Calculated properties

| Crystal | Space group | System | Theory | Average volume per atom [Å3/atom] | experiment |
|---|---|---|---|---|---|
| Cu2AlRhO4 | P2/m, #10 | - | r2SCAN | 10.8 | - |
| Zr5Pb3O | P6_3/mcm, #193 | - | r2SCAN | 20.5 | - |
| Li3BaC2 | C2/m, #12 | - | PBEsol | 19.4 | - |
| NaCaInAs2 | Cmc2_1, #36 | - | HSE06 | 24.4 | - |
| Cs3BaF5 | P-6m2, #187 | - | r2SCAN | 24.1 | - |
| Mg2AgIn | Fm-3m, #225 | - | r2SCAN | 20.2 | - |
| BaIn2Se4 | Pnma | - | r²SCAN+rVV10 | 26.7 | - |
| In2IBr | Amm2, #38 | - | r²SCAN+rVV10 | 33.7 | - |
| Na2BiCuCl6 | R3, #146 | - | r2SCAN | 25.9 | - |
| Na2SnSeCl2 | P4/nmm, #129 | - | r²SCAN+rVV10 | 24.6 | - |
| NiZrSe2 | P21/m | - | r2SCAN | 19.7 | - |
| TaO2(ClO2) | C2, #5 | - | r²SCAN+rVV10 | 14.7 | - |
| vulcanite CuTe | Pmmn | no spin | r²SCAN+rVV10 | 22.7 | CuTe (Pmmn): volume = 21.37 Å³/atom (diffraction) |
| PtPb | P63/mmc | - | r2SCAN | 22.4 | volume = 21.49 Å³/atom (diffraction) |
| Nb2O3I2Br2 | C2 | - | r²SCAN+rVV10 | 26.2 | - |
| ZnN2H4Te | P2_1, #4 | - | r²SCAN+rVV10 | 12.8 | volume = 13.15 Å³/atom (293 K, diffraction) |
| BaIn2 | Imma | - | PBEsol | 31.2 | - |
| Mn2AlH | I-4m2, #119 | - | r2SCAN | 11.2 | - |
| double perovskite Cs2NaBiBr6 | - | - | PBEsol | 36.7 | - |
| Cd3ZnSe4 | P-43m, #215 | - | r²SCAN+rVV10 | 26.8 | - |
| MoO3·H2O | Cmc2_1, #36 | - | r²SCAN+D4 | 10.3 | - |
| Cs2LiCl3 | Cmcm, #63 | - | r²SCAN+rVV10 | 30.6 | - |
| MoO3·2H2O | P2_1, #4 | - | r²SCAN+rVV10 | 9.2 | - |
| Ag2PbO2 | C2/c, #15 | - | r2SCAN | 17.7 | volume = 17.34 Å³/atom (diffraction) |
| Au2GaAl3 | I-42d, #122 | - | r2SCAN | 18.2 | - |
| PdSb2 | Fm-3m, #225 | - | r2SCAN | 23.9 | PdSb2 (Pa-3): volume = 22.45 Å³/atom (diffraction) |
| Na3Sr3GaAs4 | P6_3mc, #186 | - | r2SCAN | 27.4 | volume = 27.33 Å³/atom (diffraction) |
| Sr3Ga2TiO8 | Pm, #6 | - | r2SCAN | 12.8 | - |
| Nb2MoAsTe3 | P2_1/m, #11 | - | r²SCAN+rVV10 | 23.4 | - |
| SmOF | R-3m | - | r2SCAN | 14.2 | - |
| Li5Si | P6/mmm, #191 | - | r2SCAN | 15.7 | - |
| Cs3ZnI5 | I4/mcm | - | r²SCAN+rVV10 | 45.5 | - |